The (110) surface of Si2N2O (Cmc21) (4.7 Å film) was studied in GGA-PBEsol, where its surface energy σ equals 1.90 J m⁻². The point defect P_{S} (site 3 of 3) in ordered HfS1.5Se0.5 (P3m1) (1 in 12) was studied in rev-vdW-DF2 (remark: doubtful), where its total spin moment m_s of the cell equals 0.007 μ_B and its maximum atom-resolved spin moment equals 0.001 μ_B. Within revPBE, CuAu-ordered GaP0.5As0.5 (P-4m2) is found to have a calculated width of the largest electronic gap close to E_F of 0.938 eV and a calculated E_LUMO − E_HOMO of 0.938 eV. Measurements on GaP0.5As0.5 (alloy, F-43m) find a band gap of 2.0 eV (300 K). The point defect B_{Si} in Si4C3Ge (P-43m) (1 in 32) was studied in r²SCAN, where its unit-cell parameter a equals 4.643 angstrom, its mean distance between the dopant and its 4 nearest neighbours equals 1.871 angstrom and its atomic volume change ΔΩ/Ω_0 equals -1.122 %. Within GGA-PBE, the point defect N_{O} (next to 1 W) in tetragonal tungstic oxide (P4/ncc) (8.33% N) is found to have a calculated width of the largest electronic gap close to E_F of 0.254 eV and a calculated E_LUMO − E_HOMO of 0.000 eV. In experiments on undoped WO3 (phase not stated), the band gap is 2.8 eV (orthorhombic). Within GGA-PBEsol, MnNbAs2 (10-10) (P-3m1) (6.2 Å film) is found to have a net spin moment of 0.90 μB/atom. Within MEAM (force field), Co2Cu (11-20) (P-3m1) (4.9 Å film) is found to have a surface energy σ of 1.85 J m⁻². hcp zinc (10-10) (P6_3/mmc) (13.7 Å film) was studied in PBE+D3, where its density of electronic states g(E) within roughly 0.4 eV on either side of the Fermi level equals 0.271 states/eV per atom. Within PBE+D3(BJ), a two-dimensional structure of Sb2Se2Te (R3m) (2 layers) is found to have a mean NN distance of 2.908 angstrom, a distance between the outermost atomic planes of 16.56 angstrom and a mean interlayer d-spacing of 9.601 angstrom. In2GaAlSeS5 (P1) was studied in PET-OMat-S (machine-learned potential), where its bulk elastic modulus equals 74 GPa. Within GGA-PBE, CoNi2B3 (C2/m) is found to have a unit-cell parameter a of 7.293 angstrom, a unit-cell edge length b of 2.931 angstrom, a cell length c of 8.970 angstrom, a calculated density of 7.232 g/cc, a mean NN distance of 1.940 angstrom and an angle β between the conventional lattice vectors a and c of 90.14 degrees. MgZn3Cd2O6 (Cm) was studied in PBE+D3, where its m_h* (harmonic average over directions) equals 0.390 m_e and its ΔH_mix relative to MgZn5O6 (Cm) and MgCd5O6 (Cm) equals 9.500 meV per atom. NaLiAsPN4 (100) (I-4) (7.4 Å film) was studied in revPBE (remark: doubtful: it includes the strain energy of another functional's geometry), where its surface energy σ equals 1.56 J m⁻². Within TPSS, Pb2HfZrO6 (P4/mmm) is found to have a calculated E_gap of 2.37 eV. Within r²SCAN, the point defect V_{Se}^{×} (site 2 of 3) in ordered NbS0.5Se1.5 (P-6m2) (36-atom cell, from the pure elements) (remark: doubtful: it includes the strain energy of another functional's geometry) is found to have an E_form of 2.24 eV. Within r²SCAN, a sheet of Al4TeSeS2 (remark: doubtful) is found to have a VBM depth below vacuum of 5.64 eV.